DFT results

Calculations on SrPb2Te3 [P-3m1] with PET-OMat-S (machine-learned potential) yield a lowest optical phonon frequency at Γ (imaginary shown as negative) of 36.55 cm⁻¹.

With r2SCAN, we obtain for Be2Zn3S5 [R3m] a m_e* of 0.42 m₀.

Experimentally, unstrained NiWO4 (P2/c) has an ordered moment of 2.25 μB (single crystal, for Ni, single-crystal neutron diffraction). Calculations on wolframite nickel tungstate (ε_[010] = +1.5%, uniaxial) with HSE06 yield a maximum atom-resolved spin moment of 1.743 Bohr magnetons, a strain-induced change in total energy of 1.290 meV per atom and an applied uniaxial stress (σ > 0 for tension) of 2.695 GPa.

Calculations on Hg4MnSe4Te [I-4] with PBEsol+DMFT yield a largest persistent d-electron local moment in the paramagnet of 4.751 Bohr magnetons and a largest equal-time local magnetic moment of any d shell of 4.778 Bohr magnetons.